Simulation summary

PBEsol gives Li$_2$ZrMoO$_6$ (lithium zirconium molybdenum oxide) (space group R3) a lattice constant a of 5.237 Å and a lattice constant c of 14.04 Å.

PBE+D3(BJ) gives I substituting for Te in trigonal Te (space group P3121) (1 in 27) a lattice constant a of 4.306 Å, a lattice constant c of 6.100 Å, a mean distance from the doped site to its 2 nearest neighbours of 3.095 Å and a change in volume per atom of -0.373 %.

PBE gives a sheet of In4Te2SeS a lattice constant a of 4.202 Å, a lattice constant b of 7.233 Å, a mean distance to the nearest neighbour of 2.688 Å, a height between the outermost atoms of 5.753 Å and a mean distance from In to its 4 nearest neighbours of 2.770 Å.

LDA gives InGaZnO4 (space group R3m) a lattice constant a of 3.278 Å and a lattice constant c of 25.48 Å.

r2SCAN gives Nb substituting for Hf (site 2 of 2) in Hf2Zr3TaN6 (space group P3m1) (16.7% Nb) a lattice constant a of 3.116 Å, a lattice constant c of 16.49 Å, a mean distance from the doped site to its 6 nearest neighbours of 2.248 Å and a change in volume per atom of -0.433 %.

PBEsol gives Fe (space group Fm-3m) (remark: doubtful) a lattice constant a of 3.402 Å, a density of 9.417 g/cm³, a mean distance to the nearest neighbour of 2.406 Å and a mean distance from Fe to its 12 nearest neighbours of 2.406 Å. Measurements on Fe (Fm-3m) find a = 3.577 Å (nanostructure). Measurements on Fe (α, Im-3m) find a density of 7.87 g/cm³.

PBEsol gives Ta$_2$CoNiSi$_2$ (tantalum cobalt nickel silicide) (space group R3m) a lattice constant a of 3.953 Å and a lattice constant c of 19.39 Å.

PBEsol predicts that Pb substituting for Sb in marcasite-type RuSb2 (space group Pnnm) (1 in 16) has a lattice constant a of 5.988 Å, a lattice constant b of 6.667 Å, a lattice constant c of 3.182 Å, a mean distance from the doped site to its 6 nearest neighbours of 2.919 Å and a change in volume per atom of 0.818 %.

PBE predicts that an Al substitutional on Hg (site 2 of 3) in HgS (mercury sulfide) (space group P6$_3$mc) (site fraction 1/18) has a lattice constant a of 4.231 Å, a lattice constant c of 20.66 Å, a mean distance from the doped site to its 4 nearest neighbours of 2.319 Å and a change in volume per atom of -0.805 %.

PBE gives LaSbTe (space group Cmme) (+0.8% biaxial strain in the (110) plane, indexed on the ordered cell) a lattice constant a of 6.242 Å, a lattice constant b of 6.306 Å and a lattice constant c of 9.719 Å.

PBE gives a Sn substitutional on In in AlIn$_2$GaO$_6$ (aluminum indium gallium oxide) (space group P$\bar{6}$m2) (site fraction 1/6) a lattice constant a of 3.329 Å, a lattice constant c of 12.25 Å, a mean distance from the doped site to its 6 nearest neighbours of 2.137 Å and a change in volume per atom of 1.265 %.

r2SCAN gives a Ca substitutional on Na (site 2 of 2) in Na$_3$AgO$_2$ (sodium silver oxide) (space group Ibam) (site fraction 1/12) a lattice constant a of 5.490 Å, a lattice constant b of 10.99 Å, a lattice constant c of 5.919 Å, a mean distance from the doped site to its 4 nearest neighbours of 2.308 Å and a change in volume per atom of 3.118 %.

PBE predicts that ScLaPd$_2$Sb$_4$ (scandium lanthanum palladium antimonide) (space group P4mm) has a lattice constant a of 4.464 Å, a lattice constant c of 9.603 Å, a density of 7.670 g/cm³, a mean distance to the nearest neighbour of 2.944 Å and a mean distance from Sc to its 12 nearest neighbours of 3.170 Å.

PBE gives P substituting for O (next to 2 Al and 1 Sn) in Ga2Al2SnO8 (space group C2/m) (4.17% P) a lattice constant a of 12.02 Å, a lattice constant b of 3.131 Å, a lattice constant c of 9.601 Å, a mean distance from the doped site to its 3 nearest neighbours of 2.320 Å and a change in volume per atom of 4.597 %.

PBEsol predicts that intermetallic CoNiAl$_3$ (space group R3m) has a lattice constant a of 2.727 Å and a lattice constant c of 30.90 Å.

PBE+D3(BJ) predicts that As substituting for S (next to 3 Ta) in TaNbS4 (space group P63/mmc) (4.17% As) has a lattice constant a of 3.314 Å, a lattice constant c of 22.83 Å, a mean distance from the doped site to its 3 nearest neighbours of 2.598 Å and a change in volume per atom of -0.532 %.

PBEsol gives intermetallic ScZrCu$_2$ (space group P4/mmm) a lattice constant a of 3.186 Å and a lattice constant c of 6.568 Å.

PBE predicts that intermetallic Fe$_4$Co$_3$Ni (space group P4/mmm) has a lattice constant a of 2.858 Å and a lattice constant c of 11.27 Å.

r2SCAN gives a Sc substitutional on Ta (15-fold site) in Ti$_3$Ta$_2$Si$_3$ (titanium tantalum silicide) (space group Ama2) (dopant: Sc, 12.5%) a lattice constant a of 5.184 Å, a lattice constant b of 7.526 Å, a lattice constant c of 12.96 Å, a mean distance from the doped site to its 15 nearest neighbours of 3.057 Å and a change in volume per atom of 1.019 %.

r2SCAN predicts that an O substitutional on F in SrCa$_3$F$_8$ (strontium calcium fluoride) (space group Pm$\bar{3}$m) (dopant: O, 12.5%) has a lattice constant a of 5.562 Å, a mean distance from the doped site to its 10 nearest neighbours of 2.640 Å and a change in volume per atom of 1.165 %.

r2SCAN predicts that a Ga substitutional on Ge (site 12 of 13) in Ge$_{13}$Si (space group R3m) (dopant: Ga, 7.69%) has a lattice constant a of 3.994 Å, a lattice constant c of 68.90 Å, a mean distance from the doped site to its 4 nearest neighbours of 2.464 Å and a change in volume per atom of 0.218 %.

r2SCAN predicts that C substituting for N in rock-salt InN (space group Fm-3m) (1 in 16) has a lattice constant a of 4.672 Å, a mean distance from the doped site to its 6 nearest neighbours of 2.332 Å and a change in volume per atom of 0.636 %.

PBE predicts that ZrSn3S8 (space group R-3m) has a lattice constant a of 7.454 Å and a lattice constant c of 18.21 Å.

LDA gives a (10-10) film of SnCu (about 11 Å thick) a lattice constant a of 4.076 Å, a lattice constant b of 4.936 Å, a mean distance to the nearest neighbour of 2.538 Å and a height between the outermost atoms of 8.993 Å.

PBEsol gives Pb$_6$SiO$_8$ (space group P6$_3$mc) a lattice constant a of 7.469 Å and a lattice constant c of 12.20 Å.

PBE predicts that Au3In3Sb2 (space group Pmm2) has a lattice constant a of 5.005 Å, a lattice constant b of 8.542 Å, a lattice constant c of 4.929 Å, a density of 9.290 g/cm³, a mean distance to the nearest neighbour of 2.799 Å and a mean distance from In to its 4 nearest neighbours of 2.868 Å.

r2SCAN gives Ta2Nb13C6N9 (space group Cm) (close pair) a lattice constant a of 7.723 Å, a lattice constant b of 8.979 Å, a lattice constant c of 10.03 Å and a shortest distance between the two Ta atoms of 2.854 Å.

PBEsol predicts that Ta$_2$O$_5$ (tantalum oxide) (space group Cmmm) has a lattice constant a of 3.840 Å, a lattice constant b of 13.01 Å, a lattice constant c of 3.860 Å, a density of 7.613 g/cm³, a mean distance to the nearest neighbour of 1.933 Å and a shortest distance between two atoms of 1.900 Å. In experiments on Ta2O5 (tantite), the density is 8.45 g/cm³ (calculated from X-ray cell).

PBE+D3(BJ) predicts that HfZrS$_3$Se (space group Cm) has a lattice constant a of 13.27 Å, a lattice constant b of 3.648 Å, a lattice constant c of 6.307 Å, a density of 5.501 g/cm³, a mean distance to the nearest neighbour of 2.562 Å and a β of the conventional cell of 118.4 °.

PBEsol gives a Sb substitutional on Ti in KLaTi$_2$O$_6$ (potassium lanthanum titanium oxide) (space group P4/mmm) (dopant: Sb, 12.5%) a lattice constant a of 3.910 Å, a lattice constant c of 7.821 Å, a mean distance from the doped site to its 6 nearest neighbours of 1.967 Å and a change in volume per atom of 1.458 %.

PBE predicts that a Ga substitutional on Ge (site 2 of 3) in GeO$_2$ (space group C2) (site fraction 1/8) has a lattice constant a of 8.010 Å, a lattice constant b of 13.00 Å, a lattice constant c of 5.242 Å, a mean distance from the doped site to its 4 nearest neighbours of 1.838 Å and a change in volume per atom of 2.747 %.

PBEsol predicts that a N substitutional on P in CuAu-ordered Ga$_2$PAs (space group P$\bar{4}$m2) (dopant: N, 12.5%) has a lattice constant a of 3.878 Å, a lattice constant c of 5.492 Å, a mean distance from the doped site to its 4 nearest neighbours of 2.042 Å and a change in volume per atom of -3.282 %.